Calculated properties

When Ir3TiAl4 (P2/m, monoclinic) is calculated with GGA-PBEsol (remark: doubtful: it relaxed to a cell whose proportions differ from the given one's by over 8%), the density of states within about 0.2 eV of the Fermi energy is 0.451 states/eV per atom.

We ran GGA-PBEsol on Zr3Se (Cmcm) and found that its volume is 20.1 A^3/atom.

When FeNiAl2 (P4/mmm, tetragonal) is calculated with DFT-LDA, the volume is 11.3 A^3/atom.

When CuCa2GaTe4 (I-42m, tetragonal) is calculated with r²SCAN, the volumetric mass density is 4.278 g/cc, the ⟨d_NN⟩ is 2.755 angstrom, the a is 6.376 angstrom, the unit-cell parameter c is 13.82 angstrom and the ⟨d_NN⟩ (Ca site, 4-fold coordination) is 3.040 angstrom.

We ran LAK on YGe2TaO8 (I-4m2, tetragonal) (uniaxially strained by +4.5% along [001]) (remark: doubtful) and found that its harmonic average of the effective mass of holes over crystal directions is 1.003 m₀.

We ran GGA-PBEsol on HfZr3Ti3Ga (P3m1, trigonal) and found that its formation energy from the elements is -0.08 eV per atom.

We ran LAK on W3ZrS7Te (P3m1, trigonal) (under biaxial strain of +1.6% in the (0001) plane) and found that its density of states within about 0.4 eV of the Fermi energy is 0.177 states/eV per atom.

When InWN3 (Pmc21, orthorhombic) is calculated with GGA-PBEsol, the longest center-to-vertex distance in the N coordination polyhedron is 1.944 angstrom.

When CdHg2Zn3Se6 (Pmm2, orthorhombic) is calculated with GGA-PBEsol, the energy at which optical absorption first reaches 10 per micrometre is 1.874 eV, the reflectivity at 589 nm is 32.96 %, the n at 589 nm is 3.416, the imaginary part of the refractive index at 589 nm is 0.938, the n at 193 nm is 2.143 and the imaginary part of the refractive index at 193 nm is 1.804.

We ran MACE-MPA-0 (machine-learned potential) on Pd2GeSi (Pmc21, orthorhombic) and found that its bulk modulus B is 123 GPa.

We ran GGA-PBEsol on PdTl2F6 (P-3m1, trigonal) and found that its harmonic average of the effective mass of holes over crystal directions is 1.527 m₀.

When ZrSi5N8 (I-4) is calculated with TASK, the calculated smallest direct gap is 4.653 eV.

We ran PBEsol+DMFT on MoNiAg2Al6 (Amm2, orthorhombic) (-3% strain along the [100] axis, no transverse cell relaxation) and found that its long-time d-shell moment in the paramagnet (maximum over sites) is 0.074 μB, its largest instantaneous d-electron local moment is 1.633 μB and its quasiparticle mass enhancement is 1.066.

We ran PET-MAD-S 1.6 (machine-learned potential) on Ba2CdF6 (I4/mmm, tetragonal) and found that its volume is 16.6 A^3/atom.

We ran rVV10 on 2H-MoTe2 and found that its calculated VBM–CBM gap is 0.68 eV. In experiments on it, the band gap is 1.0 eV (2H).

When LaBiO4 (C2/c) (-0.5% uniaxial strain along [010]) is calculated with HSE, the longest center-to-vertex distance in the Bi coordination polyhedron is 2.335 angstrom and the average transverse strain is 0.121 %.

When LaN2 (Fm-3m, cubic) is calculated with r²SCAN, the volume is 16.6 A^3/atom.

We ran DFT-LDA on W2CoAl3 (R-3m) and found that its density of states within about 0.2 eV of the Fermi energy is 0.307 states/eV per atom.

When YAlO2S (P4mm, tetragonal) is calculated with GGA-PBEsol, the Voigt–Reuss–Hill shear modulus is 68.60 GPa, the VRH Young's modulus is 174.1 GPa, the C11 is 248.4 GPa, the C12 is 111.4 GPa and the C13 is 65.55 GPa.

We ran HSE on Mn3FeB3C (Pm) (+2.4% biaxial strain in the (001) plane) (remark: doubtful: it relaxed to a cell whose proportions differ from the given one's by over 8%) and found that its volume is 9.3 A^3/atom.

We ran r²SCAN on Pt7Co (I4/mmm, tetragonal) (remark: not the ground state; doubtful: it includes the strain energy of another functional's geometry) and found that its formation energy from the elements is -0.07 eV per atom.

We ran PET-OMAD-S (machine-learned potential) on CsRb3Cu2Sn2 (Pm, monoclinic) and found that its volume is 38.4 A^3/atom.

We ran MACE-MPA-0 (machine-learned potential) on Sc9Al3O2 (P-3m1, trigonal) (uniaxially strained by -2.4% along [11-20]) and found that its E_strain is 4.481 meV per atom and its uniaxial stress (tension positive) is -3.288 GPa.

We ran PET-OMat-S (machine-learned potential) on Ru3CoNiAl5 (P4mm) (at 12 GPa) and found that its volume is 12.2 A^3/atom.

When Hf8SiC3 (R-3m) is calculated with GGA-PBEsol, the density of states within about 0.4 eV of the Fermi energy is 0.498 states/eV per atom.

When W2CoAg (Pmm2) (at 8 GPa) is calculated with HSE, the density of states within about 0.2 eV of the Fermi energy is 0.483 states/eV per atom and the avg. Fermi velocity v_F is 5.576 10⁵ m/s.

When Pt2Ni2AgRu3 (I4mm, tetragonal) is calculated with SevenNet-0 (machine-learned potential) (remark: without LO-TO splitting), the ω_max(Γ) is 246 cm⁻¹.

We ran HSE on ZnPb4S2Se3 (I-4m2, tetragonal) and found that its calculated VBM–CBM gap is 0.72 eV.

When HfNb2Ga4 (Immm) is calculated with GGA-PBEsol, the volumetric mass density is 9.242 g/cc, the ⟨d_NN⟩ is 2.513 angstrom, the a is 3.484 angstrom, the length of lattice vector b is 3.883 angstrom, the unit-cell parameter c is 17.08 angstrom and the ⟨d_NN⟩ (Nb site, 7-fold coordination) is 2.717 angstrom.

When Zr2O (P42/mnm) is calculated with HSE, the calculated VBM–CBM gap is 0.00 eV.

When TiIrCu4 (F-43m, cubic) is calculated with rSCAN (remark: doubtful: it includes the strain energy of another functional's geometry), the formation energy from the elements is -0.18 eV per atom.

We ran r²SCAN on VTi2NbO8 (Cmm2) and found that its volume is 10.7 A^3/atom.